GaInSb2 [P3m1]; PBE; elastic constant C44 18.56 GPa
trigonal Ge3Si2C [P3m1, no. 156]; PET-OMat-S (machine-learned potential); elastic constant C44 49.56 GPa
tetragonal IrCuAl2 [P4/mmm, no. 123]; PET-MAD-S 1.6 (machine-learned potential); elastic constant C44 116.5 GPa; Poisson's ratio (Hill average) 0.271; longitudinal speed of sound in a polycrystal 5.229 km/s; transverse speed of sound in a polycrystal 2.930 km/s; elastic Debye temperature 410.4 K
delta′-NbN [P63/mmc, no. 194]; PET-OMAD-S (machine-learned potential); elastic constant C44 187.5 GPa; Poisson's ratio (Hill average) 0.256; longitudinal speed of sound in a polycrystal 7.846 km/s; transverse speed of sound in a polycrystal 4.494 km/s; elastic Debye temperature 679.9 K [experiment: NbN (hexagonal epsilon-NbN, P63/mmc): Poisson's ratio = 0.272 (ceramic, 300 K, ultrasonic interferometry), longitudinal speed of sound = 8.77 km/s (ceramic, 300 K, ultrasonic interferometry), transverse speed of sound = 4.91 km/s (ceramic, 300 K, ultrasonic interferometry); NbN (phase not stated): Debye temperature = 309 K]
BaAg2O2 [P-3m1]; SevenNet-0 (machine-learned potential) (remark: doubtful: it relaxed to a cell whose proportions differ from the given one's by over 8%); elastic constant C44 13.37 GPa
tetragonal LiLaRu2O6 [P4/mmm, no. 123]; SevenNet-l3i5 (machine-learned potential); elastic constant C44 14.89 GPa; Poisson's ratio (Hill average) 0.413; longitudinal speed of sound in a polycrystal 5.917 km/s; transverse speed of sound in a polycrystal 2.281 km/s; elastic Debye temperature 333.4 K
hexagonal FeCo2Ni [P-6m2, no. 187]; PET-OMat-S (machine-learned potential); elastic constant C44 69.49 GPa; Poisson's ratio (Hill average) 0.273; longitudinal speed of sound in a polycrystal 5.355 km/s; transverse speed of sound in a polycrystal 2.991 km/s; elastic Debye temperature 448.8 K
Hg2ZnS2Se [I-4m2]; PBEsol (remark: doubtful); elastic constant C44 22.77 GPa; Poisson's ratio (Hill average) 0.372; longitudinal speed of sound in a polycrystal 3.505 km/s; transverse speed of sound in a polycrystal 1.581 km/s; elastic Debye temperature 183.3 K
tetragonal ordered Rb0.5Na0.5MgF3 [P4/mmm, no. 123]; PET-MAD-S 1.6 (machine-learned potential); elastic constant C44 40.01 GPa; Poisson's ratio (Hill average) 0.253; longitudinal speed of sound in a polycrystal 6.259 km/s; transverse speed of sound in a polycrystal 3.598 km/s; elastic Debye temperature 512.2 K
Li2MgPb [Fm-3m], on the lattice of Li2CdPb; LDA; elastic constant C44 47.99 GPa; Poisson's ratio (Hill average) 0.245
hexagonal HfSiC2 [P63mc, no. 186]; SevenNet-0 (machine-learned potential); elastic constant C44 45.30 GPa; Poisson's ratio (Hill average) 0.341; longitudinal speed of sound in a polycrystal 6.181 km/s; transverse speed of sound in a polycrystal 3.038 km/s; elastic Debye temperature 431.8 K
rhombohedral YSc6N7 [R-3m, no. 166]; PET-OMat-S (machine-learned potential); elastic constant C44 139.2 GPa; Poisson's ratio (Hill average) 0.195; longitudinal speed of sound in a polycrystal 9.140 km/s; transverse speed of sound in a polycrystal 5.626 km/s; elastic Debye temperature 807.8 K
hcp Ru; GFN1-xTB (tight binding); elastic constant C44 131.1 GPa; Poisson's ratio (Hill average) 0.224; longitudinal speed of sound in a polycrystal 5.860 km/s; transverse speed of sound in a polycrystal 3.494 km/s; elastic Debye temperature 477.0 K [experiment: C44 = 181 GPa (hcp, 300 K), Poisson's ratio = 0.25 (hcp), longitudinal speed of sound = 6.75 km/s (single crystal), transverse speed of sound = 3740 m/s (hcp), Debye temperature = 600 K (hexagonal, approximate)]
macedonite (PbTiO3); rev-vdW-DF2; elastic constant C44 58.13 GPa; Poisson's ratio (Hill average) 0.253; longitudinal speed of sound in a polycrystal 4.283 km/s; transverse speed of sound in a polycrystal 2.465 km/s; elastic Debye temperature 348.3 K [experiment: C44 = 65 GPa (perovskite, 300 K, Brillouin scattering), Poisson's ratio = 0.2 (perovskite, ceramic, approximate), Debye temperature = 337 K (polycrystal, calorimetric, specific heat)]
tetragonal InSc2N3 [I4/mmm, no. 139]; PET-MAD-S 1.6 (machine-learned potential); elastic constant C44 141.1 GPa; Poisson's ratio (Hill average) 0.218; longitudinal speed of sound in a polycrystal 7.917 km/s; transverse speed of sound in a polycrystal 4.755 km/s; elastic Debye temperature 688.6 K
tetragonal BaSrZrNbO6 [P4mm, no. 99]; SevenNet-0 (machine-learned potential); elastic constant C44 55.41 GPa